Simulation summary

Ru2TaTi3 [P4/mmm, #123], neutral point defect V_Ti (8-fold site), 24-atom simulation cell, with respect to the elemental phases
functional: DFT-PBEsol
formation energy E_f: 4.16 eV

AuBi2Ca [P4/nmm, #129]
functional: DFT (r2SCAN)
formation enthalpy: -0.49 eV/atom

Ge2SSe2Sn [P3m1, #156]
functional: DFT-PBEsol
remark: doubtful: it relaxed to a cell whose proportions differ from the given one's by over 8%
theoretical highest occupied to lowest unoccupied eigenvalue gap: 0.183 eV

Ba4CaO12Ta3 [Im-3m, #229]
functional: hybrid DFT (HSE06)
K0: 154 GPa

InTe [Pnnm]
functional: DFT-PBEsol
mean atomic volume: 29.0 Å³/atom
experimental value: InTe (Fm-3m): volume = 29.22 Å³/atom (diffraction)

BaCuScSe3 [P2_1/m, #11]
functional: hybrid DFT (HSE06)
formation enthalpy: -1.72 eV/atom

(1 1 1) Cu2P surface [Fm-3m, #225], 9.4 Å thin film
functional: MACE-MPA-0 (machine-learned potential)
E_surf: 0.57 J/m^2

Cu2FeGaS4 [C2, #5]
functional: DFT (r2SCAN)
net magnetic moment μ: 0.61 μ_B/atom

CdHg2S3 [C2, #5], point defect Ga_Hg, 1 of 8 replaced
functional: vdW-DF-C09
remark: doubtful: it includes the strain energy of another functional's geometry
ΔE_sub: -0.59 eV

CNi6Zn2 [Fm-3m, #225]
functional: DFT-PBEsol
lowest zone-center optical phonon frequency (negative if imaginary): 127.5 cm⁻¹

Mg2Ag2In, (100) film, about 8 Å thick (on the ordered crystal's own axes), with Au for the outermost Ag
functional: HISS
theoretical band gap Eg: 0.00 eV

Au2RhSc [I4/mmm, #139], point defect Zr_Sc, 1 of 9 replaced
functional: hybrid DFT (HSE06)
density of electronic states g(E) within roughly 0.4 eV on either side of the Fermi level: 0.259 states/eV per atom

Mo12Pb3Sn [Fm-3, #202]
functional: DFT-PBEsol
mean atomic volume: 16.6 Å³/atom

(1 0 0) Au5Ta surface [C2/m, #12], 17.9 Å thin film
functional: EAM (force field)
E_surf: 0.72 J/m^2

(1 1 0) GaReSi surface [P4/nmm, #129], 9.0 Å thin film
functional: PET-OMat-S (machine-learned potential)
E_surf: 1.73 J/m^2

AlSb [P42/mnm], (100) surface, 7.5 Å film
functional: hybrid DFT (HSE06)
electron affinity: 4.48 eV
experimental value: AlSb (zincblende, F-43m): electron affinity = 3.65 eV

GeSi3C [Cm], neutral C vacancy (next to 1 Ge and 3 Si), 40-atom cell, from the pure elements
functional: DFT (r2SCAN)
formation energy E_f: -0.93 eV

Cu2HfS3 [C2/m], (110) surface, 7.2 Å film
functional: SOGGA
theoretical band gap Eg: 1.10 eV

AgHgF6 [P-1]
functional: HISS
density of electronic states g(E) within roughly 0.4 eV on either side of the Fermi level: 0.111 states/eV per atom

Br2PtSe2, neutral point defect V_Br in a sheet, periodic cell with 20 atoms
functional: r2SCAN+rVV10
cell spin magnetic moment: 1 μ_B
largest on-site spin moment: 0.367 μ_B

AtCoO6Sr [P312, #149], neutral point defect O_i, periodic cell with 27 atoms
functional: DD-RSH-CAM
theoretical highest occupied to lowest unoccupied eigenvalue gap: 3.146 eV
cell spin magnetic moment: 2 μ_B

Bi2LaY [R-3m, #166]
functional: hybrid DFT (HSE06)
density of electronic states g(E) within roughly 0.4 eV on either side of the Fermi level: 0.107 states/eV per atom

MoNb [Pm-3m, #221]
functional: DFT (LDA)
density of electronic states g(E) within roughly 0.2 eV on either side of the Fermi level: 0.575 states/eV per atom
mean Fermi velocity ⟨vF⟩: 8.577 10⁵ m/s

M-type lutetium tantalate [C2/c, #15], point defect Pd_Lu, 1 of 4 replaced
functional: DFT (r2SCAN)
ΔE_sub: 10.75 eV

Ni9TiZr2 [P4/mmm, #123], neutral point defect Zr_Ni (site 3 of 4), 48-atom simulation cell, with respect to the elemental phases
functional: TM
remark: doubtful: it includes the strain energy of another functional's geometry
formation energy E_f: 2.27 eV

(0 0 1) rocksalt strontium polonide surface, 6.8 Å thin film
functional: DFT (r2SCAN)
E_surf: 0.29 J/m^2

AgBr2I [C2/m, #12]
functional: hybrid DFT (HSE06)
theoretical band gap Eg: 1.39 eV

(1 0 0) LaSiZn surface [I-4m2, #119], 8.5 Å thin film
functional: MACE-MPA-0 (machine-learned potential)
E_surf: 1.07 J/m^2

Pd2B [Pnnm], Ga substituting for B, 1 in 8
functional: hybrid DFT (HSE06)
density of electronic states g(E) within roughly 0.4 eV on either side of the Fermi level: 0.209 states/eV per atom

NbRb3SeTe3 [R3m, #160], neutral point defect V_Nb, periodic cell with 32 atoms
functional: DD-r2SCANH
theoretical maximum gap around the Fermi energy: 1.615 eV
theoretical highest occupied to lowest unoccupied eigenvalue gap: 1.615 eV
cell spin magnetic moment: 1 μ_B
largest on-site spin moment: 0.172 μ_B

Br2Cl2Re [Immm, #71], neutral point defect Br_i, periodic cell with 30 atoms
functional: r2SCAN+rVV10
cell spin magnetic moment: 1 μ_B
largest on-site spin moment: 1.180 μ_B

PbTe2 [Pa-3], neutral Pb vacancy, 24-atom cell, Pb-rich
functional: DFT-PBEsol
formation energy E_f: 1.57 eV